First-principles data

With LDA against the same mixture relaxed again, we obtain for NiTe$_3$ [P$\bar{3}$m1] (compare: mixture) a formation energy with respect to competing phases (LDA) of 64 meV per atom.
With a hybrid's calculation of manganese's light (HSE06 ΔSCF on r2SCAN+U's structure, scaled to measurement), we obtain for SrZnF4 [I41/a] an E$_{em}$(Mn²⁺) of 2.22 eV.
With r2SCAN+rVV10, we obtain for TlHf$_2$Se$_4$ [Cmcm] a density of 7.28 g/cm^3, an energy relative to competing phases of 98 meV per atom, a cohesive energy E$_c$ of 5.02 eV/atom and a N(E$_F$) of 0.40 per eV per atom.
With r2SCAN, we obtain for half-Heusler HfPtGe [F-43m] a magnetic moment of 0.00 μB per atom.
Calculations on TiTa$_6$V$_{12}$WS$_{38}$ [P1] with r2SCAN yield a shear modulus of 29 GPa and a Young's modulus of elasticity of 69 GPa.
Calculations on Li2MgSnSe4 [I-4] with derived from HSE06, and from the study of doping limits (r2SCAN+rVV10, against HSE06's band edges) yield an energy difference between the n-type and p-type doping limits of 1.15 eV.
With r2SCAN, we obtain for Fe$_{24}$TeS$_{47}$ [Pm] a magnetic moment of 0.00 μB per atom.
Calculations on Bi2CrVO8 [I-4] with r2SCAN+U yield a V/N of 12.7 Å³ per atom.